DFT results

Compound	Space group	Case	Method	Remark	Volume [Å³/atom]	measured
BrClH2O2PbSr	P3m1, No. 156	+0.8% uniaxial strain along [11-20]	MS1	-	19.9	-
S3SeVW	R3m, No. 160	-	rev-vdW-DF2	-	18.1	-
potassium hydrogen difluoride (KHF2)	R-3m, No. 166	-	HSE06	-	17.4	KHF2 (I4/mcm): volume = 13.68 Å³/atom (diffraction)
arsenic(III) oxide (As2O3)	R3m, No. 160	-2% uniaxial strain along [1-100]	LDA	doubtful: it relaxed to a cell whose proportions differ from the given one's by over 8%	16.2	unstrained As2O3 (P21/c): volume = 15.30 Å³/atom (diffraction)
Br4InOW	C2/m, No. 12	-	r2SCAN+rVV10	-	25.5	-
NiPtRh	P3m1, No. 156	-	r2SCAN	-	13.6	-
CoNi2PtSi4	Pm, No. 6	-	GFN1-xTB (tight binding)	doubtful: it relaxed to a cell whose proportions differ from the given one's by over 8%	13.9	-
Ba3Bi2N7	I4/mmm, No. 139	-	MACE-MPA-0 (machine-learned potential)	-	18.8	-
tantalum dioxide (TaO2)	Fmm2, No. 42	-	r2SCAN+D3(BJ)	-	12.5	TaO2 (I41/a): volume = 11.31 Å³/atom (diffraction)
C2H3AuClN	P21/m	at 0.5 GPa	HSE06+D3(BJ)	-	13.6	-
lead carbonate (PbCO3)	Pmmn, No. 59	-	MACE-MPA-0 (machine-learned potential)	-	13.3	PbCO3 (Pnma): volume = 13.54 Å³/atom (diffraction)
ScO2	C2/m	+2.4% biaxial strain in the (001) plane	r2SCAN+D3(BJ)	-	10.7	-
dimanganese boride (Mn2B)	I4/mcm, No. 140	-3% uniaxial strain along [100]	BEEF-vdW	-	8.7	unstrained Mn2B (I4/mcm): volume = 9.29 Å³/atom (diffraction)
Mg3Al2O6	R3m	-	r2SCAN	-	10.4	-
CdAsP	C2	at 2 GPa	PBEsol	-	19.8	-
Nb3W4Mo	I4/mmm	at 5 GPa	r2SCAN	-	16.2	-
C2N4O4S3	C2/c, No. 15	-3% biaxial strain in the (001) plane	HSE06+D3	-	15.1	unstrained C2N4O4S3 (C2/c): volume = 15.61 Å³/atom (293 K, diffraction)
MoSSe2TeW	P3m1, No. 156	-1% biaxial strain in the (0001) plane	r2SCAN+D3(BJ)	-	20.6	-
CdCu2GeTe4	I-42m, No. 121	+1% uniaxial strain along [001]	PBEsol	-	27.9	-
MgPt4ZnZr2	R-3m, No. 166	-	PBEsol	-	16.6	-
CdCsSe3Y	Cmcm, No. 63	-	PBEsol	-	30.6	volume = 30.91 Å³/atom (153 K, diffraction)
AgCuGeHgSe4	Ama2, No. 40	-	CHGNet 0.3.0 (machine-learned potential)	-	25.8	-
S8Sr6Ta	Fm-3m, No. 225	-	SevenNet-0 (machine-learned potential)	-	28.2	-
S6SnV2	C2/m, No. 12	no spin	r2SCAN+D3(BJ)	-	19.3	-